{"formula": "AuS2Y (11-20)", "sg": "P3m1", "case": "11.0 Å film", "xc": "PBE", "remark": "doubtful: the cells may differ in a second way, such as a distortion that only some of them made, so their differences needn't come from the stated change", "calculated energy gap [eV]": 0.7}
{"formula": "ordered Ge0.8Si0.2", "sg": "C2/m", "case": "neutral Si self-interstitial, 30-atom cell", "xc": "r2SCAN", "calculated energy of the lowest unoccupied state relative to the highest occupied state [eV]": 0.000}
{"formula": "θ-Al2Cu", "experiment": "volume 14.96 Å³/atom (diffraction)", "xc": "PET-MAD-S 1.6 (machine-learned potential)", "volume per atom [Å^3/atom]": 14}
{"formula": "CoNiPd (1 0 0)", "sg": "I4mm", "case": "3.9 Å film", "xc": "PBE", "electronic density of states near the Fermi level (within about 0.2 eV) [states/eV per atom]": 1.359, "degree of spin polarisation around EF [%]": -70.86, "maximum site-projected spin moment [μ_B]": 1.986}
{"formula": "Ge4Si2Ta3", "sg": "C2", "xc": "optB86b-vdW", "electronic density of states near the Fermi level (within about 0.2 eV) [states/eV per atom]": 0.391}
{"formula": "Sb2SeTe2", "case": "substitutional As on the Se site in a sheet, under +1.2% of biaxial strain in its plane, 1 in 7", "xc": "HSE06", "E_vac − E_CBM [eV]": 5.2}
{"formula": "cubic tin(IV) oxide (0 0 1)", "sg": "Pa-3", "case": "5.1 Å film", "experiment": "bulk SnO2 (P42/mnm): band gap 3.6 eV (0 K)", "xc": "PBEsol", "calculated energy gap [eV]": 1.2}
{"formula": "Si2CGe", "sg": "P-4m2", "case": "(100) surface, 8.7 Å film", "xc": "PBE+D3(BJ)", "vacuum work function [eV]": 4.4}
{"formula": "MgV2O6", "sg": "C2/m", "case": "neutral V vacancy, 27-atom cell", "xc": "r2SCAN", "mean outward displacement of first-shell atoms from the defect site [Å]": -0.072, "largest displacement magnitude among host-lattice atoms [Å]": 0.846}
{"formula": "ordered Si2.5Ge0.5C2", "sg": "I-4", "xc": "HSE06@PBE", "calculated largest gap near EF [eV]": 1.650, "calculated energy of the lowest unoccupied state relative to the highest occupied state [eV]": 1.650}
{"formula": "ordered Al0.5Ga0.5B5N5As", "sg": "P1", "xc": "PBE+D3(BJ)", "remark": "doubtful: it relaxed to a cell whose proportions differ from the given one's by over 8%", "ΔEf [eV per atom]": -0.9}
{"formula": "rock-salt YS", "sg": "Fm-3m", "case": "(001) surface, 10.9 Å film", "xc": "r2SCAN", "electronic density of states near the Fermi level (within about 0.2 eV) [states/eV per atom]": 0.486}
{"formula": "zinc-blende Si0.5Ge0.5 (1 1 0)", "sg": "F-43m", "case": "9.9 Å film, hydrogen-capped", "xc": "r2SCANh", "valence band maximum below the vacuum level [eV]": 4.9}
{"formula": "Hf2TiN3", "sg": "Immm", "xc": "PBE", "volume per atom [Å^3/atom]": 11}
{"formula": "Fe3Sn", "sg": "P63/mmc", "experiment": "a = 5.464, c = 4.353 Å (powder, X-ray diffraction)", "xc": "PBEsol", "a-axis length [Å]": 5.352, "unit cell dimension c [Å]": 4.254, "density [g/cc]": 9.011, "average nearest-neighbor distance ⟨dNN⟩ [Å]": 2.500, "shortest nearest-neighbor distance [Å]": 2.440}
{"formula": "LaRu2Si2", "sg": "I4/mmm", "case": "neutral La vacancy, 25-atom cell", "xc": "rev-vdW-DF2", "electronic density of states near the Fermi level (within about 0.4 eV) [states/eV per atom]": 0.503}
{"formula": "Bi2SSe2", "sg": "R-3m", "xc": "LDA", "remark": "doubtful: the gap is so narrow that the bands may be crossed or inverted", "calculated energy gap [eV]": 0.0}
{"formula": "ordered In0.25Ga0.25Al0.5N", "sg": "Pm", "xc": "HSE06@PBE", "calculated largest gap near EF [eV]": 3.063, "calculated energy of the lowest unoccupied state relative to the highest occupied state [eV]": 3.063}
{"formula": "S4Se2Zr3", "sg": "C2/m", "xc": "PBE0@PBE", "calculated energy gap [eV]": 2.0}
{"formula": "B1 lead monosulfide (0 0 1)", "case": "15.1 Å film", "experiment": "PbS (Fm-3m): ionisation energy 5 eV (photoemission threshold)", "xc": "r2SCAN+rVV10", "valence band maximum below the vacuum level [eV]": 4.4}
{"formula": "rock-salt YSb", "sg": "Fm-3m", "case": "(001) surface, 12.2 Å film", "xc": "r2SCAN+rVV10", "vacuum work function [eV]": 4.1}
{"formula": "Ba2O6SnZr", "sg": "Fm-3m", "xc": "WC", "remark": "doubtful: it includes the strain energy of another functional's geometry", "mixing energy relative to BaZrO3 and BaSnO3 in the Pm-3m structure [meV atom⁻¹]": -28.77}
{"formula": "N3Ti2Zr", "sg": "P-3m1", "case": "neutral N monovacancy (next to 3 Ti and 3 Zr), 24-atom cell, from the pure elements", "xc": "revPBE", "remark": "doubtful: it includes the strain energy of another functional's geometry", "energy of formation [eV]": 2.9}
{"formula": "AlGa2P3 (11-20)", "sg": "P3m1", "case": "5.8 Å film", "xc": "WC", "remark": "doubtful: it includes the strain energy of another functional's geometry", "surface energy γ [J m⁻²]": 1.0}